DFT results

HoIr2 in Fd-3m; vdW-DF2; V/N: 19.4 Å³ per atom; vs measured: volume 17.51 Å³/atom (diffraction)
1T-VSe2 in P-3m1; BLYP (remark: it relaxed far from the starting structure); V/N: 43.6 Å³ per atom